DFT results

According to PBE, rhombohedral InAlO3 (No. 160) (ε_[0001] = -0.8%, uniaxial) has a calculated bandgap energy of 2.0 eV.
According to PET-OMat-S+D3(BJ) (machine-learned potential), trigonal In4Se3S (No. 156) has a mean atomic volume of 29 Å^3/atom.
At the PBEsol level, Pb3Zr2SnO9 (Pm) shows a mean atomic volume of 14 Å^3/atom.
At the r2SCAN level, a two-dimensional crystal of WMoSe4 (+3% in-plane biaxial strain) shows a CBM depth below vacuum of 4.3 eV.
According to PBE, monoclinic ZrTi2NiSi4 (No. 6) (shear strain of +1.5% between the [100] and [010] directions) has an average DOS within approximately ±0.2 eV of the Fermi level of 0.575 states/eV per atom, a strain energy of 0.706 meV/atom and a τ of 1.036 GPa.
At the MACE-MPA-0 (machine-learned potential) level, trigonal RuRhAl (No. 156) (remark: without LO-TO splitting) shows a highest optical phonon frequency at Γ of 338 cm-1.
At the GFN1-xTB (tight binding) level, trigonal Ge5Si3 (No. 156) (ε_[1-100] = -0.8%, uniaxial) shows a mean atomic volume of 23 Å^3/atom.
At the LDA level, trigonal Ga2CS (No. 156) (same cell size and shape as Al2CS) shows a low-frequency dielectric constant of 12.
Measurements on ScN (Fm-3m) find a volume of 10.94 Å³/atom (diffraction). At the MACE-MPA-0 (machine-learned potential) level, ScN (P63/mmc) (started as P63/mmc) shows a mean atomic volume of 11 Å^3/atom.
When unstrained Fe3RhN (Pm-3m) is measured, the net moment is 1.66 μB/atom (from the saturation magnetisation). At the LDA level, antiperovskite Fe3RhN ((001) in-plane biaxial strain of -0.5%) shows a net spin moment of 1.6 μB per atom.
When unstrained MgO (periclase, Fm-3m) is measured, the density is 3.6 g/cm³ (specific gravity). According to PBE, rock-salt magnesia (ε_[110] = -0.75%, uniaxial) has a density of 3.512 g cm⁻³, a mean nearest-neighbour distance of 2.116 Å, a shortest O–X distance (X in the first shell) of 2.116 Å, a maximum first-shell bond length around oxygen of 2.129 Å and a mean transverse strain ε_trans of 0.134 %.
According to PBEsol, a sheet of SiP (on the lattice of GeP) has a mean nearest-neighbour distance of 2.294 Å, a separation of the outermost nuclei along the surface normal of 4.593 Å and a ⟨d⟩ from the Si site to its 4 NNs of 2.318 Å.